First-principles data

Cu3In [I4/mmm] was studied in DFT-r2SCAN, where its mean atomic volume equals 13.8 Å³/atom.

Bi2LuO8Y [P-1] ((2,2) superlattice) was studied in DFT-HSE06, where its mean atomic volume equals 12.9 Å³/atom.

AgHf4HgN2 [P-6m2] ((1,1) superlattice) was studied in DFT-PBEsol, where its mean atomic volume equals 16.0 Å³/atom.

Ca2Co2SiSn [P21/m] ((2,2) superlattice) was studied in DFT-PBEsol, where its mean atomic volume equals 19.6 Å³/atom.

Within DFT-PBEsol, BaH2Mg2P2Sr [P3m1] ((2,2) superlattice) is found to have a mean atomic volume of 19.2 Å³/atom.

YLuTa2N4 [P-6m2] (2 + 2 superlattice) was studied in MACE-MPA-0 (machine-learned potential), where its mean atomic volume equals 11.7 Å³/atom.

Within DFT-PBEsol, Au2GeTe4Zn [I-4] is found to have a mean atomic volume of 29.3 Å³/atom.

Br3CsMn [P63/mmc] was studied in LDA+U (remark: not the ground state), where its mean atomic volume equals 29.9 Å³/atom. In the lab, Br3CsMn (P63/mmc) shows a volume of 32.76 Å³/atom (diffraction).

AlGaSe3 [Pmm2] ((1,1) superlattice) was studied in PET-MAD-S 1.6 (machine-learned potential), where its mean atomic volume equals 25.3 Å³/atom.

C2Ge2PbSn [Imm2] ((1,1) superlattice) was studied in DFT-HSE06 (remark: doubtful: the cells may differ in a second way, such as a distortion that only some of them made, so their differences needn't come from the stated change), where its mean atomic volume equals 20.9 Å³/atom.

CdN2Y6Zn [P4/mmm] ((1,1) superlattice) was studied in DFT-r2SCAN, where its mean atomic volume equals 21.7 Å³/atom.

Within PET-MAD-S 1.6 (machine-learned potential), Zr2SiGe [P21/c] (2 + 2 superlattice) is found to have a mean atomic volume of 18.3 Å³/atom.